Simulation summary

When TbIr₂Si₂ (I4/mmm) is calculated with PET-OMat-S (machine-learned potential), the mean atomic volume is 16.7 A^3/atom. Measurements on it find a volume of 16.22 Å³/atom (diffraction).

We ran MACE-MPA-0 (machine-learned potential) on Pt2Au3Ag2 (C2/m) and found that its mean atomic volume is 17.2 A^3/atom.

We ran DFT (r2SCAN) on Zr8NbMoGa6 (I-42m) and found that its mean atomic volume is 19.0 A^3/atom.

We ran DFT (PBEsol) on TiNb₂Mo₅ (I4/mmm) and found that its mean atomic volume is 15.8 A^3/atom.

We ran DFT (r2SCAN) on Co2Ni2Ru3 (Cm) (remark: doubtful) and found that its mean atomic volume is 12.3 A^3/atom.

We ran MACE-MPA-0 (machine-learned potential) on MgHgSe₂ (Cm) and found that its mean atomic volume is 29.1 A^3/atom.

When Sn₄SSe₂Te (P4/mmm) is calculated with DFT (PBEsol), the mean atomic volume is 27.0 A^3/atom.

When ZrIBr (Cm) is calculated with r2SCAN+D3(BJ)-ATM, the mean atomic volume is 30.1 A^3/atom.

We ran DFT (PBEsol) on TaNb (R3̄m) and found that its mean atomic volume is 18.1 A^3/atom.

We ran DFT (r2SCAN) on Sc₃Rh₂Sn (P4/mmm) and found that its mean atomic volume is 18.8 A^3/atom.

When Ti₄Mo₃ (Cm) is calculated with EAM (force field), the mean atomic volume is 16.6 A^3/atom.

We ran hybrid DFT (HSE06) on LaBi₃In₄O₁₂ (Pm) and found that its mean atomic volume is 13.8 A^3/atom.

We ran DFT (r2SCAN) on lithium metagermanate (Imm2) and found that its mean atomic volume is 10.4 A^3/atom. In experiments on Li2GeO3 (Cmc21), the volume is 10.66 Å³/atom (diffraction).

We ran DFT (r2SCAN) on NbCu₂ (Immm) and found that its mean atomic volume is 13.7 A^3/atom.

When Sn₂SiGe₃Se₁₂ (P1) is calculated with DFT (PBEsol), the mean atomic volume is 27.4 A^3/atom.

When CsRbLi2Br4 (Imm2) is calculated with PBEsol+D3, the mean atomic volume is 31.7 A^3/atom.

When Cr₄Fe (C2/m) is calculated with MEAM (force field), the mean atomic volume is 11.9 A^3/atom.

We ran PET-MAD-S 1.6 (machine-learned potential) on Sc₂Zn₃Ge (Fmmm) and found that its mean atomic volume is 17.1 A^3/atom.

We ran DFT (r2SCAN) on Bi₃Sb₂Se (C2/m) and found that its mean atomic volume is 30.9 A^3/atom.

We ran DFT (PBEsol) on AuCuAg₂ (P4/mmm) and found that its mean atomic volume is 15.5 A^3/atom.

When ZrGe3O8 (P2) is calculated with HISS, the mean atomic volume is 9.7 A^3/atom.

We ran SevenNet-0 (machine-learned potential) on Zr₂HF (P4̄m2) and found that its mean atomic volume is 15.7 A^3/atom.

When Au12ZnCu3 (Im-3m) is calculated with DFT (r2SCAN), the mean atomic volume is 16.3 A^3/atom.

When Au₈Al (I4/mmm) is calculated with DFT (PBEsol), the mean atomic volume is 16.8 A^3/atom.